Calculated properties

Crystal & Space group & Case & Functional & Result & experiment \\
\hline
Lu2Ni6Zn11 & R-3m & spin polarisation off & DFT-r2SCAN & enthalpy of formation -0.26 eV/atom & - \\
Sn3Ir2Te3 & R-3 & - & DFT-PBE & enthalpy of formation -0.36 eV/atom & - \\
sodium disilicate (Na2Si2O5) & Ccc2 & - & DFT-r2SCAN & enthalpy of formation -2.71 eV/atom & Na2Si2O5 (SOL-A): formation enthalpy = -590.36 kcal/mol (298 K) \\
Li2CaBeN2 & P21 & - & DFT-r2SCAN & ρ 2.31 g/cc; cohesion energy 3.88 eV/atom & - \\
BaSrEr2Se3S2 & Cmc21 & - & DFT-PBE & average volume per atom 28.6 Å^3/atom & - \\
BeCN2 & Pna21 & - & DFT-r2SCAN & magnetization M 0.00 μB/atom & - \\
Tl2HgI4 & Pnma & - & r2SCAN+rVV10 & average volume per atom 41.6 Å^3/atom & - \\
RbLiSiN2 & Cccm & - & DFT-HSE06 & enthalpy of formation -0.81 eV/atom & - \\
FeClF2 & P4/mmm & - & r2SCAN+U & magnetization M 0.00 μB/atom & - \\
CsHg2AlS4 & I-42d & - & DFT-PBE & ρ 4.23 g/cc; ΔE vs. competing phases -15 meV atom⁻¹; cohesion energy 2.86 eV/atom & - \\
BaHgTe & F-43m & - & DFT-PBE & computed energy band gap 1.80 eV & - \\
TaPdSi & Pnma & - & DFT-r2SCAN & B_0 220 GPa & - \\
VO & Cmcm & transition: Néel & r2SCAN+U fit to orders, mean field & molecular-field Néel point (fit to ordered spin states) 1503 K & - \\
CsSnBSe3 & R3 & - & r2SCAN+rVV10 & magnetization M 0.00 μB/atom & - \\
DyPdPtIn & R-3m & - & DFT-PBE & B_0 111 GPa & - \\
cubic GeTe & Fm-3m & - & DFT-HSE06 & computed energy band gap 0.49 eV & GeTe (distorted rock salt, R3m): band gap = 0.6 eV \\
Na2(OH)2·H2O & Amm2 & - & r2SCAN+D3 & average volume per atom 8.7 Å^3/atom & - \\
Sr4ZnOS4 & R-3m & no spin & DFT-r2SCAN & enthalpy of formation -2.18 eV/atom & - \\
Hg3ScBr6 & C2/m & - & r2SCAN+rVV10 & computed energy band gap 2.16 eV & - \\
KNa3Cl4 & Pm-3m & - & r2SCAN0 & magnetization M 0.00 μB/atom & - \\
CoCdH3 & Pm-3m & - & DFT-r2SCAN & magnetization M 0.00 μB/atom & - \\
SiB3O6 & P-6 & - & DFT-r2SCAN & magnetization M 0.00 μB/atom & - \\
Ta3W5HgTe & P4/nmm & - & the learned potential PET-MAD, at its own relaxed structure and not DFT's & volume after relaxation with a machine-learning potential only 19.01 Å^3/atom; MLIP formation energy of the MLIP-relaxed structure -0.060 eV/atom; ΔE_hull from MLFF-only structural relaxation 70 meV atom⁻¹ & - \\
CuCoTiO4 & Imma & - & DFT-r2SCAN & enthalpy of formation -1.93 eV/atom & - \\